At the optB88-vdW level, monoclinic As$_2$Cl$_2$InTa [Pm, #6] (+1.6% (001) biaxial strain) shows an average volume per atom of 27.0 Å³/atom.

According to MACE-MPA-0 (machine-learned potential), rhombohedral CMoNNb [R3m, #160] has a wavenumber of the lowest-lying optical phonon at the Brillouin zone centre (negative if imaginary) of -57.80 1/cm.

According to PBEsol, trigonal As$_4$B$_8$NSb$_3$ [P3m1, #156] has an average volume per atom of 14.4 Å³/atom.

According to PBEsol, TbAs [Fm-3m] (-2.25% biaxial strain in the (001) plane) has a magnetic moment per atom of 2.99 Bohr magnetons per atom.

At the PET-OMat-S (machine-learned potential) level, cubic Fe$_3$Pb [Fm-3m, #225] shows an average volume per atom of 14.6 Å³/atom.

According to RPBE, monoclinic Ag$_3$Cu$_3$Sn$_2$ [Pm, #6] has a computed band gap of 0.00 eV.

According to PBEsol, monoclinic Co$_7$Cu [C2/m, #12] (uniaxially strained by +0.5% along [001]) has an average volume per atom of 10.6 Å³/atom.

According to PBEsol, a 2D form of ClCrO has an average nearest-neighbor distance of 2.079 Å, a z$_{max}$ − z$_{min}$ of the atomic positions of 5.042 Å, a length of lattice vector a of 3.160 Å, a b-axis length of 3.833 Å and a mean Cr-site bond distance (CN = 2) of 1.965 Å.

According to SevenNet-l3i5+D3(BJ) (machine-learned potential), hexagonal CsHgSb [P6$_3$/mmc, #194] has an average volume per atom of 38.5 Å³/atom.

According to PBEsol, a sheet of HfZrSiGeTe8 has an ionization potential of 4.62 eV.

At the MACE-MPA-0 (machine-learned potential) level, hexagonal Cs$_2$Mn$_3$N$_2$Se [P6/mmm, #191] (remark: not the ground state) shows an average volume per atom of 29.6 Å³/atom.

At the HSEsol level, trigonal CuInS$_2$ [P3m1, #156] (at the lattice parameters of ScCuS$_2$) shows a computed minimum direct band gap of 1.859 eV. In the lab, unstrained CuInS2 (I-42d) shows a band gap of 1.5 eV (optical absorption and thermoreflectance).

According to r2SCAN, cubic GeTi [F-43m, #216] (at the lattice parameters of SnGe) has a K$_0$ of 34 GPa.

At the PBEsol level, tetragonal N$_2$ScY [P4/mmm, #123] shows a ΔH$_f$ of -1.90 eV/atom.

At the r2SCAN level, W2MoPd3Si3 [I4mm] (on the lattice of W2MoGe3Si3) shows an average nearest-neighbor distance of 2.594 Å and a mean Pd-site bond distance (CN = 10) of 2.700 Å.

According to SevenNet-l3i5 (machine-learned potential), tetragonal Ca$_3$O$_7$Zr$_2$ [I4/mmm, #139] (remark: without LO-TO splitting) has a highest Γ-point phonon frequency of 732 1/cm.

According to PBE0@PBE, tetragonal HNaS [P4/nmm, #129] has a computed band gap of 5.00 eV.

According to PBEsol, tetragonal O$_2$V [I4/mmm, #139] (FM state) has a length of lattice vector a of 9.802 Å, a c-axis lattice parameter of 5.777 Å, a crystal density of 1.985 g/cm^3 and an average nearest-neighbor distance of 1.761 Å. When O2V (P21/c) is measured, the density is 4.654 g/cm³.

According to PBE, trigonal AsB$_2$N [P3m1, #156] (at the lattice parameters of B$_2$NP) has an electronic density of states near the Fermi level (within about 0.2 eV) of 0.070 states/eV per atom.

At the PBE level, rhombohedral Ca$_2$ClF$_3$ [R3m, #160] shows an electron band mass of 0.56 mₑ.

According to GLLB-SC, monoclinic Bi$_4$O$_{12}$Ti$_3$ [C2/m, #12] has a computed band gap of 3.84 eV. Experiment gives Bi4O12Ti3 (phase not stated) a band gap of 3.1 eV.

At the GW (G0W0@PBE) level, orthorhombic GeS [Pnma] (+2% uniaxial strain along [010], other dimensions held) shows a computed minimum direct band gap of 1.765 eV. In the lab, unstrained GeS (Pnma) shows a smallest direct gap of 1.7 eV (single crystal, 20 K, photoreflectance).

At the PBEsol level, RhCo3 [P-6m2] (at 10 GPa) shows a length of lattice vector a of 2.519 Å, a c-axis lattice parameter of 7.926 Å, a crystal density of 10.66 g/cm^3, an average nearest-neighbor distance of 2.422 Å, a smallest first-neighbour distance of rhodium of 2.519 Å and a longest Rh–X distance (X = first-shell neighbor) of 2.527 Å.

According to LDA, orthorhombic Ge$_3$Pb$_4$Sn [Pmm2, #25] has a ΔH$_f$ of 0.24 eV/atom.

According to PBE, tetragonal Fe$_3$GaGeMn$_3$ [P4mm, #99] (+0.75% (001) biaxial strain) has an average volume per atom of 12.2 Å³/atom.

According to PET-OMat-S (machine-learned potential), rock-salt TiN [Fm-3m] (-1.5% biaxial strain in the (001) plane) has a wavenumber of the lowest-lying optical phonon at the Brillouin zone centre (negative if imaginary) of 466.2 1/cm.

At the PBE level, orthorhombic Ge$_4$ScV [F222, #22] (-1% (010) biaxial strain) shows an electronic density of states near the Fermi level (within about 0.2 eV) of 0.434 states/eV per atom, a strain energy E$_s$ of 3.343 meV/atom and an average in-plane stress (tensile positive) of -3.064 GPa.

At the PBEsol level, tetragonal CN$_2$Zr$_4$ [I4/mmm, #139] shows an average volume per atom of 13.9 Å³/atom.

At the PBE level, Lu2CaS4 [Fd-3m] shows a Hill-averaged shear modulus G$_H$ of 15.73 GPa, a Hill-averaged Young's modulus of 43.46 GPa, an elastic stiffness c11 of 70.93 GPa, an elastic stiffness c12 of 56.19 GPa and an elastic stiffness c44 of 25.97 GPa.

According to GW (G0W0@PBE), trigonal GaN$_3$ScY [P3m1, #156] has a computed minimum direct band gap of 2.591 eV.

According to HSE06, Ba4SrO5 [I4/mmm] has a computed band gap of 3.48 eV.

At the PBE level, orthorhombic Ag$_2$NiPd [Pmmm, #47] (-0.8% (010) biaxial strain) shows a longest Ag–X distance (X = first-shell neighbor) of 2.857 Å and a strain component in the direction normal to (010) of 1.179 %.